[MS2] BiMn2O5 [Pbam]: local spin moment on Mn = 3.07 μ_B
[r²SCAN+rVV10] α-MnMoO4: local spin moment on Mn = 4.05 μ_B
[r²SCAN+D3] orthopyroxene-type MnGeO3 (remark: D3 may have made this false): local spin moment on Mn = 4.14 μ_B; vs experiment: ordered moment 4.27 μB (orthorhombic, for Mn, 1.1 K, Mn II site)
[PBE0] higher manganese silicide Mn15Si26: local spin moment on Mn = 2.92 μ_B
[r²SCAN+D4] FeB-type MnB [Pnma]: local spin moment on Mn = 2.13 μ_B
[DFT-LDA] HoMnO3 [P63cm] (remark: 4f moments left out): local spin moment on Mn = 2.91 μ_B; vs experiment: ordered moment 3.5 μB (hexagonal YMnO3 type, for Mn, neutron diffraction)
[r²SCAN+rVV10] Sm2Mn3Sb4S12 [C2/m, no. 12] (remark: 4f moments left out): local spin moment on Mn = 4.21 μ_B
[PBE+U] Mn3Al2Si3O12 [Ia-3d]: local spin moment on Mn = 4.36 μ_B
[rev-vdW-DF2] perovskite TbMnO3 (remark: 4f moments left out): local spin moment on Mn = 3.00 μ_B; vs experiment: ordered moment 3.95 μB (for Mn, the largest moment in an elliptical cycloid, at 12 K, by neutron diffraction, on a powder)
[r2SCAN meta-GGA] MnI2 [P-3m1]: local spin moment on Mn = 4.56 μ_B; vs experiment: ordered moment 4.6 μB (CdI2 type, for Mn, helimagnetic phase)
[MS2] tetragonal Mn2Sb [P4/nmm, no. 129]: local spin moment on Mn = 3.67 μ_B; vs experiment: ordered moment 2.13 μB (Cu2Sb type, for Mn, Mn I site)
[DFT-LDA] alpha-MnS [Fm-3m, no. 225]: local spin moment on Mn = 3.20 μ_B; vs experiment: ordered moment 5 μB (α, for Mn, low temperature, neutron diffraction)
[MS2] MnAl2O4 spinel [Fd-3m]: local spin moment on Mn = 3.90 μ_B; vs experiment: ordered moment 3.91 μB (cubic, for Mn, 4.2 K)
[r²SCAN0] Mn2ZnAs2 [P-3m1, no. 164]: local spin moment on Mn = 4.35 μ_B
[HSE06 hybrid DFT] LuMnO3 [P63cm, no. 185]: local spin moment on Mn = 3.24 μ_B; vs experiment: ordered moment 3.3 μB (for Mn, 10 K, neutron powder diffraction)
[rev-vdW-DF2] Na2MnGe2Se6 [I4/mcm]: local spin moment on Mn = 4.09 μ_B
[r²SCAN+D4] Bi2MnTe4 [R-3m, no. 166]: local spin moment on Mn = 4.48 μ_B; vs experiment: ordered moment 4.04 μB (for Mn, 10 K, neutron powder diffraction)
[DFT (PBE)] half-Heusler MnIrSn: local spin moment on Mn = 3.52 μ_B
[vdW-DF3-opt2] L12-ordered Mn3Ir: local spin moment on Mn = 2.46 μ_B; vs experiment: ordered moment 2.6 μB (L12 (AuCu3 type), for Mn)
[PBE+D3] MnPS3 [C2/m, no. 12] (remark: D3 may have made this false): local spin moment on Mn = 4.10 μ_B; vs experiment: ordered moment 4.43 μB (monoclinic layered, antiferromagnetic, for Mn, neutron powder diffraction)
[RPBE] rutile MnF2 [P42/mnm, no. 136]: local spin moment on Mn = 4.24 μ_B; vs experiment: ordered moment 5 μB (rutile, for Mn)
[B3LYP] spinel MnCr2S4 [Fd-3m]: local spin moment on Mn = 4.28 μ_B, local spin moment on Cr = 2.86 μ_B; vs experiment: ordered moment 4.7 μB (powder, for Mn, 4.2 K, neutron diffraction), ordered moment 3 μB (powder, for Cr, 4.2 K, neutron diffraction)
[DFT (PBE)] hexagonal Mn3Ge: local spin moment on Mn = 1.88 μ_B; vs experiment: ordered moment 2.5 μB (for Mn, roughly, at 100 K, by neutron diffraction, on a powder)
[PBE+U] rhodochrosite (MnCO3): local spin moment on Mn = 4.33 μ_B; vs experiment: ordered moment 5 μB (calcite, for Mn)
[r2SCAN meta-GGA] spinel MnFe2O4 [Fd-3m]: local spin moment on Mn = 3.68 μ_B, local spin moment on Fe = 3.86 μ_B; vs experiment: ordered moment 4.6 μB (spinel, for Mn, 4.2 K, tetrahedral A-site average, about 81% Mn, rest Fe, neutron diffraction), ordered moment 4.6 μB (spinel, for Fe, 4.2 K, octahedral B-site average, about 90% Fe, rest Mn, neutron diffraction)
[r²SCAN+D4] chalcopyrite MnGeP2: local spin moment on Mn = 3.88 μ_B
[optB88-vdW] MnSn2 [I4/mcm, no. 140]: local spin moment on Mn = 2.69 μ_B; vs experiment: ordered moment 2.3 μB (tetragonal, for Mn, neutron diffraction)
[optB86b-vdW] MnBr2 [P-3m1]: local spin moment on Mn = 4.37 μ_B; vs experiment: ordered moment 5 μB (CdI2 type, for Mn)
[vdW-DF-cx] Mn5Si3O12 [Ia-3d]: local spin moment on Mn = 4.25 μ_B
[BEEF-vdW] Mn3Ta2O8 [I41/a, no. 88]: local spin moment on Mn = 4.18 μ_B
[PBE0] Mn3B4 [Immm, no. 71]: local spin moment on Mn = 3.51 μ_B; vs experiment: ordered moment 0.44 μB (powder, for Mn, Mn at 4(g) site, neutron diffraction)
[DFT (PBEsol)] hexagonal MnPtGa: local spin moment on Mn = 3.39 μ_B